C14H14Cl2N2OZn (P-1): calculated and measured properties

Volume
- calculated, HSE06+D3: 10.84 Å³/atom
- calculated, r2SCAN+D3(BJ)-ATM: 10.67 Å³/atom
- calculated, r2SCAN+rVV10: 10.45 Å³/atom
- calculated, rVV10: 10.57 Å³/atom
- calculated, r2SCAN+D3(BJ): 10.56 Å³/atom
- experiment: 11.29 Å³/atom (293 K, diffraction)